Computed values

Calculations on triclinic Pt15TcPS15 [P1] with DFT-r2SCAN yield a calculated density of 10.71 g/cm^3, an energy relative to competing phases of 98 meV/atom and an atomisation energy per atom of 4.81 eV atom⁻¹.
Calculations on orthorhombic AcNi2As2 (501) [Imm2] (no spin) with DFT-r2SCAN yield a surface energy σ of 0.97 J m⁻².
Calculations on cubic TiV2O7 [Pa-3] with r²SCAN+U yield a calculated smallest valence-to-conduction band separation at the same k-point of 2.50 eV.
Calculations on La6Ac2O10NF [Pm] with DFT-r2SCAN yield a shear modulus of 37 GPa and a Young modulus of 99 GPa.
Calculations on orthorhombic Y3InS (111) [Pnma] with r²SCAN+rVV10 yield a surface energy σ of 1.28 J m⁻².
With DFT-r2SCAN, we obtain for YGeTe3 [P-31c] a heat of formation of -0.89 eV atom⁻¹.
Calculations on monoclinic Ni4O2(OH)3F [P2/m] with r²SCAN+U yield a heat of formation of -1.31 eV atom⁻¹.
Calculations on the (001) surface of MgNiGa [P4/nmm] with DFT-r2SCAN yield a surface energy σ of 0.68 J m⁻².
Calculations on orthorhombic La2SnO5 [Pnma] with DFT-r2SCAN yield a K_0 of 124 GPa.
Calculations on hexagonal RbF [P63/mmc] with a fit to the RPA's screening (on r²SCAN's bands) yield a range-separation parameter of 1.39 Å⁻¹.
With DFT-r2SCAN, we obtain for tetragonal LaRuOsSi2 [I-4m2] a calculated density of 9.01 g/cm^3, an energy relative to competing phases of -3 meV/atom, an atomisation energy per atom of 6.39 eV atom⁻¹ and a Fermi-level density of states of 0.39 per eV per atom.
With DFT-r2SCAN, we obtain for the (2-1-11) surface of Zr32O9N27 [P31m] a r²SCAN adsorption energy of H of -0.75 eV.
With DFT-r2SCAN, we obtain for orthorhombic AgScSnSe4 (110) [Imma] a surface energy σ of 0.36 J m⁻².
With r²SCAN+rVV10, we obtain for trigonal LiMg2AsI2 (0001) [P-3m1] (remark: may be polar) a surface energy σ of 1.06 J m⁻².
Calculations on triclinic CaHf4O9 [P-1] with DFT-HSE06 yield a calculated band gap E_g of 5.93 eV.
With HSE06+D3, we obtain for rhombohedral Mg5TeSe3S [R3m] a calculated smallest valence-to-conduction band separation at the same k-point of 2.24 eV and a calculated band gap including spin-orbit coupling of 1.14 eV.
With r²SCAN+rVV10, we obtain for monoclinic LiAgSiS3 [Cc] a mean atomic volume of 20.1 Å^3/atom.
With r²SCAN+rVV10, we obtain for monoclinic Tl2CuVSe4 (10-2) [P2/c] a surface energy σ of 0.23 J m⁻².
With DFT-r2SCAN, we obtain for Ta3O2 [P4/mmm] a mean atomic volume of 14.4 Å^3/atom.
Calculations on cubic Sm3Ru4Ge13 (110) [Pm-3n] (another cut) with DFT-r2SCAN yield a surface energy σ of 1.18 J m⁻².
With DFT-r2SCAN, we obtain for tetragonal LiBiOTe [P4/nmm] an optical dielectric constant calculated with r2SCAN of 9.44.
Calculations on cubic Cs4SnF3 (100) [I-43m] with DD-RSH-CAM, as a correction to r²SCAN yield an ionisation potential of the most stable crystal face calculated with DD-RSH-CAM of 3.02 eV and an EA (DD-RSH-CAM) of -0.66 eV.
Calculations on the (102) surface of VRe4B3 [I4/mcm] with DFT-PBEsol yield a surface energy σ of 3.15 J m⁻².
Measurements on Lu2Te3 (Fddd) find a density of 7.8 g/cm³. With r²SCAN+rVV10, we obtain for monoclinic Lu2Te3 [C2/m] a calculated density of 7.45 g/cm^3, an energy relative to competing phases of 56 meV/atom and an atomisation energy per atom of 4.83 eV atom⁻¹.
Calculations on neutral Va_O in trigonal RhTc2O6 [P-31m] with DFT-r2SCAN yield a change in total cell magnetization due to one vacancy of 0.00 μ_B.
In experiments on Ti2O (P-3m1), the density is 5 g/cm³ (hexagonal, X-ray density). Calculations on anti-CdI2-type Ti2O with DFT-r2SCAN yield a calculated density of 5.11 g/cm^3, an atomisation energy per atom of 6.05 eV atom⁻¹ and a Fermi-level density of states of 0.31 per eV per atom.
In experiments on CaWO4 (I41/a), the volume is 13.04 Å³/atom (298 K, diffraction). Calculations on monoclinic CaWO4 [P2/c] with DFT-r2SCAN yield a mean atomic volume of 12.7 Å^3/atom.
With an optimally tuned hybrid (PBE-based, with a spin-orbit correction), we obtain for orthorhombic Mg2OSe [Pmmn] a calculated lowest direct band gap minus fundamental band gap from the optimally tuned hybrid of 0.03 eV.
Experiment gives CoSi2 (Fm-3m) a density of 4.9 g/cm³ (300 K). With DFT-PBEsol, we obtain for fluorite-type CoSi2 a calculated density of 5.10 g/cm^3, an energy relative to competing phases of -93 meV/atom and a Fermi-level density of states of 0.33 per eV per atom.
In experiments on HfO2 (P21/c), the volume is 11.53 Å³/atom (diffraction). Calculations on orthorhombic HfO2 [Pnma] with DFT-r2SCAN yield a mean atomic volume of 14.1 Å^3/atom.
Calculations on LiScSiO4 [Pnma] with DD-r²SCANH yield a calculated band gap E_g of 8.38 eV.
Calculations on Sr11Ge4N6 [P4/nbm] with DFT-r2SCAN yield a calculated density of 4.48 g/cm^3, an energy relative to competing phases of 8 meV/atom and an atomisation energy per atom of 3.80 eV atom⁻¹.